With PET-MAD-S 1.6 (machine-learned potential), we obtain for Al2BIn3N6 [P31m, No. 157] (+1% [0001] uniaxial strain) a strain energy per atom of 1.286 meV/atom and a uniaxial stress (+ tensile, − compressive) of 3.429 GPa.

Calculations on YInP2 [P4/mmm] with rVV10 yield an elastic Debye temperature θ_D of 327.7 K.

With PBE+D3(BJ), we obtain for VW2NbS8 [P3m1] (+1.5% biaxial strain in the (0001) plane) (remark: doubtful: the average over energy may be far from the value at the Fermi level itself, and can even change the other way) a D(E) averaged from about 0.4 eV below to about 0.4 eV above E_F of 0.306 states/eV per atom and a near-E_F spin polarization of -16.09 %.

With PET-MAD-S 1.6 (machine-learned potential), we obtain for ordered Ta0.5Nb0.5P [Imm2, No. 44] a formation energy per atom of -1.06 eV/atom.

With rigid-ion Morse (force field), we obtain for Ba3O9SnZr2 [Cmmm, No. 65] (at p = 10 GPa) an atomic volume of 13.8 A^3/atom.

Calculations on BrMn2P [P3m1, No. 156] with rVV10 yield a density of states at the Fermi level of 0.494 states/eV per atom, an average v_F of 1.891 10⁵ m/s, a near-E_F spin polarization of -35.79 % and a largest local magnetic moment (spin contribution) of 3.385 μB.

Calculations on 4H-SiC [P63mc] (-0.5% uniaxial strain along [0001]) with GGA-PBEsol yield an atomic volume of 10.3 A^3/atom. When unstrained SiC (R3m) is measured, the volume is 10.35 Å³/atom (diffraction).

Calculations on a 2D sheet of ordered MoS1.5Se0.5 (in-plane ε_xx = ε_yy = +1%) with HSE06@PBE yield a theoretical lowest direct bandgap of 2.150 eV.

With SCAN, we obtain for MoSe8TaW2 [P-6m2, No. 187] a theoretical energy gap of 0.00 eV.

Calculations on CaO2Zn [R-3m, No. 166] (R-3m atomic arrangement with 38% mixed pairs) with rigid-ion Morse (force field) yield an atomic volume of 11.3 A^3/atom.

Calculations on caesium bismuth bromide perovskite with PBE+D4 yield a hole effective mass (harmonic mean over directions) of 1.246 m_0.

With GGA-PBEsol, we obtain for EuLaO8P2 [I-4m2, No. 119] ((110) biaxial strain, ε = +1%) an out-of-plane strain normal to (110) of -1.559 %.

With GGA-PBE, we obtain for ordered InGa0.5Al0.5O3 [P-6m2, No. 187] a theoretical lowest direct bandgap of 1.801 eV.

Calculations on PbSe5Sn4 [I4/mmm, No. 139] (+2.25% [100] uniaxial strain, lateral dimensions fixed) with GGA-PBEsol yield a longest Se bond length in the first coordination shell of 3.047 Å.

Calculations on Bi7Sb [R3m, No. 160] (-1% [0001] uniaxial strain) with GGA-PBE yield an average Poisson strain of 0.214 %.

Calculations on TiTaAlC [P-6m2] with GGA-PBEsol yield a formation energy per atom of -0.71 eV/atom.

Calculations on Al2BSb4Sc [P3m1, No. 156] with PET-MAD-S 1.6 (machine-learned potential) (remark: without LO-TO splitting) yield a highest Γ-point phonon frequency of 507 cm^-1.

Calculations on CaMg3 [Fm-3m, No. 225] with r²SCAN yield a formation energy per atom of -0.05 eV/atom.

With GFN1-xTB (tight binding), we obtain for indium mononitride (InN) [P-6m2, No. 187] an atomic volume of 15.3 A^3/atom. Experiment gives InN (P63mc) a volume of 15.39 Å³/atom (diffraction).

With PBE+D3(BJ), we obtain for NbSe8W3 [Pmm2, No. 25] ((010) biaxial strain, ε_∥ = -3%, ε_⊥ = 0) a strain energy per atom of 28.19 meV/atom and a half-trace of the in-plane stress tensor (compression negative) of -7.852 GPa.

Calculations on C3Si2Ta [P3m1, No. 156] (+1.5% [0001] uniaxial strain) with GGA-PBE yield a D(E) averaged from about 0.2 eV below to about 0.2 eV above E_F of 0.404 states/eV per atom.

With GGA-PBE, we obtain for PdPt3Ge4 [Pm] a theoretical energy gap of 0.00 eV.

With MACE-MPA-0 (machine-learned potential), we obtain for AgScSe2 [R-3m, No. 166] an energy per atom referenced to the P4/mmm structure of -80.30 meV/atom.

Calculations on GdP5Pd9 [P63/mmc, No. 194] with PBE+U yield an a of 6.950 Å and a lattice parameter c of 12.18 Å.